{"formula": "FePtNi", "sg": "P3m1", "case": "-2% biaxial strain in the (0001) plane", "xc": "DFT (LDA)", "calculated electronic band gap [eV]": 0.00}
{"formula": "CdSnO3 (cadmium tin oxide)", "sg": "R-3", "case": "at the lattice parameters of ZnSnO3", "xc": "DFT (LDA)", "calculated electronic band gap [eV]": 1.55, "experiment": "unstrained CdSnO3 (ilmenite, R-3): band gap 3.07 eV"}
{"formula": "intermetallic Y2PdInSn4", "sg": "P4/mmm", "case": "+1.5% uniaxial deformation along [110]", "xc": "DFT (PBEsol)", "calculated electronic band gap [eV]": 0.00}
{"formula": "intermetallic NiHgZn2", "sg": "P4/mmm", "xc": "DFT (LDA)", "calculated electronic band gap [eV]": 0.00}
{"formula": "In4Al2N3As3", "sg": "Pmm2", "xc": "DFT (PBE)", "calculated electronic band gap [eV]": 0.00}
{"formula": "LaCuOSe", "sg": "P4/nmm", "case": "+2% uniaxial deformation along [100]", "xc": "hybrid DFT (HSE06)", "calculated electronic band gap [eV]": 2.60, "experiment": "unstrained LaCuOSe (P4/nmm): band gap 2.8 eV (powder, diffuse reflectance absorption edge)"}
{"formula": "HfTi3O8", "sg": "C2/m", "xc": "hybrid DFT (HSE06)", "calculated electronic band gap [eV]": 3.41}
{"formula": "Li2CuBr3 (lithium copper bromide)", "sg": "P-3m1", "xc": "DFT (PBEsol)", "calculated electronic band gap [eV]": 1.99}
{"formula": "intermetallic Ni2CuSn", "sg": "Ama2", "case": "(001) in-plane biaxial strain of -1.2%", "xc": "DFT (PBE)", "calculated electronic band gap [eV]": 0.00}
{"formula": "ordered Si0.5Ge0.5", "sg": "P3m1", "xc": "HSE06@PBE", "calculated electronic band gap [eV]": 0.67, "experiment": "Si0.5Ge0.5 (alloy, amorphous): optical gap 1.45 eV (film, hydrogenated a-Si,Ge:H, about 50 at.% Ge, glow discharge, Tauc plot)"}
{"formula": "K3TaO8 (potassium tantalum oxide)", "sg": "I-42m", "xc": "HSE06@PBE", "calculated electronic band gap [eV]": 5.59}
{"formula": "intermetallic PdPt2", "sg": "Immm", "case": "at the lattice parameters of PdNi2", "xc": "DFT (PBE)", "calculated electronic band gap [eV]": 0.00}
{"formula": "LuBiAl2O6 (lutetium bismuth aluminum oxide)", "sg": "Fm-3m", "xc": "PBE0@PBE", "calculated electronic band gap [eV]": 4.65}
{"formula": "ordered PbSe0.25Te0.75", "sg": "R-3m", "case": "(0001) in-plane biaxial strain of -1.2%", "xc": "DFT (PBEsol)", "calculated electronic band gap [eV]": 0.34}
{"formula": "Al3AsSb2", "sg": "Imm2", "xc": "PBE+D3(BJ)", "calculated electronic band gap [eV]": 1.05}
{"formula": "zinc-blende GeC", "xc": "HSEsol", "calculated electronic band gap [eV]": 2.34}